First-principles data

r²SCAN predicts that La₂Cu₂GeAl (space group P-6m2, no. 187) has a ρ_calc of 6.106 g/cm^3, a ⟨dNN⟩ of 2.728 angstrom, a cell length a of 4.297 angstrom, a c lattice constant of 8.581 angstrom and an average of the 3 shortest interatomic distances from the Al site of 2.481 angstrom.
GGA-PBEsol gives γ-MoC (space group P-6m2) (-2% biaxial strain in the (0001) plane) a lowest ω_opt(Γ) (< 0 if imaginary) of 564.9 cm-1.
PBE0+SOC gives Ag₂Ga₂SeSTe₂ (space group C2, no. 5) a calculated electronic band gap of 1.92 eV.
r²SCAN predicts that CoNi₇ (space group Fm-3m, no. 225) (at the lattice parameters of CoIr₇) has a magnetic moment of 0.91 μB/atom.
GGA-PBEsol gives Mg₄HgS₂Se₃ (space group R3m, no. 160) (remark: without LO-TO splitting) a highest-frequency Γ mode without LO–TO splitting of 377 cm-1.
SCAN+rVV10 gives RbLi₂BiBr₆ (space group R-3, no. 148) a volume per atom of 33.9 Å³ per atom.
r2SCAN+D3(BJ) predicts that RbScF₂BrCl (space group I4/mmm, no. 139) has a heat of formation of -3.18 eV atom⁻¹.
GGA-PBEsol gives BeCd₃ZnTe₅ (space group R3m, no. 160) a volume per atom of 30.4 Å³ per atom.
r²SCAN predicts that Na₂LiTlI₄ (space group Cmmm, no. 65) ((010) biaxial strain, ε = -1%) (remark: without LO-TO splitting) has a highest-frequency Γ mode without LO–TO splitting of 200 cm-1.
r²SCAN gives NbW3 (space group P4/mmm) a volume per atom of 16.4 Å³ per atom.
r²SCAN gives infinite-layer SrCuO2 (space group P4/mmm) a calculated electronic band gap of 0.00 eV. As measured, SrCuO2 (Cmcm) has an optical gap of 1.42 eV (roughly, for light polarised along the Cu–O chains, at 300 K, by optical absorption and photoreflectance, on a single crystal).
r²SCAN predicts that BeZn₃SSe₃ (space group P3m1, no. 156) has a static k value of 8.7.